ordered PtGe0.5Si0.5, thin (100)-oriented layer, ~7 Å slab cut parallel to {110} of the tetragonal parent structure, with Ti occupying the outermost Ge sites | PBEsol+SOC | computed band gap: 0.00 eV
1T-HfS2 (space group P-3m1), sheet, 2 layers | DFT (LDA) | computed band gap: 1.03 eV [measured: bulk HfS2 (P-3m1): band gap = 1.96 eV (indirect)]
AlSc4YN6 (space group #12) | DFT-PBE | computed band gap: 0.23 eV
trigonal tellurium, (10-11) facet, 5.3 Å slab | DFT-PBE | computed band gap: 0.00 eV [measured: bulk Te (hexagonal, P3121): band gap = 0.34 eV]
CoPtNi (space group P3m1), (11-20) surface, 5.2 Å film | DFT-PBEsol | computed band gap: 0.00 eV
In3PAs2 (space group P3m1) | DFT-r2SCAN | computed band gap: 0.37 eV [measured: In3PAs2 (alloy, F-43m): band gap = 0.7 eV (0 K, transmission edge and photoluminescence)]
Ga5In2AlAs8 (space group #119) | HSE06@PBE | computed band gap: 1.02 eV
ordered Sn0.5Si0.5C (space group #115) | DFT-PBEsol | computed band gap: 1.05 eV
Bi4Sb4Se7STe4, 2D slab | DFT-PBE | computed band gap: 0.94 eV
Al2Ga2TeSeS2, sheet | HSE06@PBE | computed band gap: 2.10 eV
TiHf2CN2 (space group #156), (11-20) facet, 7.9 Å slab | DFT-PBEsol | computed band gap: 0.00 eV
SnPbTe2 (space group #166), (11-20) facet, 9.0 Å slab | DFT-PBE | computed band gap: 0.79 eV